Calculated properties

| Crystal | Space group | System | Method | Remark | Result | observed |
|---|---|---|---|---|---|---|
| Pt5Zn | Cmmm | - | PBEsol | without LO-TO splitting | top optical phonon 196 cm-1 | - |
| YCo3B2 | P6/mmm | on the lattice of ScCo3B2 | r2SCAN | doubtful | Drude plasma energy (mean over directions) 3.700 eV; Drude plasma energy (along c) 5.439 eV; resistivity times mean free path, ρλ (mean over directions) 16.92 10⁻¹⁶ Ω m²; resistivity times mean free path, ρλ (along c) 8.555 10⁻¹⁶ Ω m² | - |
| RbKLi2Se2 | P4mm | on the lattice of RbKLi2S2 | PBEsol | - | calculated smallest direct gap 2.975 eV | - |
| BaCuLaSe4 | I4mm | - | HSE06 | - | lowest optical phonon at the zone centre (negative if imaginary) 56.21 cm⁻¹ | - |
| MgSe2Te3Zn4 | R3m | uniaxial strain ∥ [1-100]: +2%, transverse dimensions constant | r2SCAN | - | lowest optical phonon at the zone centre (negative if imaginary) 29.29 cm⁻¹ | - |
| Al5AsGaP5 | Cm | under biaxial strain of +2% in the (001) plane, other dimensions fixed | r2SCAN | - | static permittivity 10.3 | - |
| CaHg2Se5Zn2 | I-4m2 | - | PET-OMAD-S (machine-learned potential) | - | energy of formation -0.66 eV/atom | - |
| V6WSn | Pm-3 | on the lattice of V6WGe | HSE12 | - | density of states within about 0.2 eV of the Fermi level 0.439 states/eV per atom | - |
| 6H-SZn | - | - | PBEsol | - | volume 19.2 Å³/atom | SZn (10-layer polytype, P63mc): volume = 19.76 Å³/atom (diffraction) |
| O6Pd2Zr | P-31m | +0.5% [1-100] uniaxial strain | ωB97X | doubtful: the k-points may have missed a band edge, or a crossing of bands | calculated band gap 7.70 eV | - |
| HfS2Te2V | P-3m1 | same cell size and shape as HfSnS2Te2 | rVV10+SOC | - | net moment 0.21 μB/atom | - |
| MoNiRu2 | P-6m2 | - | PBEsol | - | resistivity times mean free path, ρλ (mean over directions) 5.704 10⁻¹⁶ Ω m²; resistivity times mean free path, ρλ (in the basal plane) 5.430 10⁻¹⁶ Ω m²; resistivity times mean free path, ρλ (along c) 6.345 10⁻¹⁶ Ω m²; Poisson's ratio (Hill average) 0.315; longitudinal speed of sound in a polycrystal 6.313 km/s; transverse speed of sound in a polycrystal 3.281 km/s | - |
| AlCo2Ga | P4/mmm | - | r2SCAN+rVV10 | - | density of states within about 0.2 eV of the Fermi level 0.496 states/eV per atom; mean Fermi velocity 2.497 10⁵ m/s | - |
| ZrSc2Pt3Pd3In3 | Imm2 | -1% biaxial strain in the (100) plane | PET-MAD-S 1.6 (machine-learned potential) | - | lowest optical phonon at the zone centre (negative if imaginary) -44.20 cm⁻¹ | - |
| AgZnF3 | Pm-3m | on the lattice of KZnF3 | DD-RSH-CAM | - | calculated smallest direct gap 7.645 eV | - |
| Mg2PdPtSi4Sr2 | C222 | +0.75% (100) biaxial strain | PET-OMat-S (machine-learned potential) | without LO-TO splitting | top optical phonon 370 cm-1 | - |